Calculated properties

Crystal	Space group	System	expt.	Theory	Volume [Å³/atom]
orthorhombic BeSiN₂	-	+1.5% biaxial strain parallel to (001)	unstrained BeSiN2 (Pna21): volume 8.36 Å³/atom (diffraction)	PET-OMAD-S (machine-learned potential)	8.6
NbSi₂	No. 191	-	NbSi2 (P6222): volume 14.60 Å³/atom (diffraction)	r2SCAN	14.5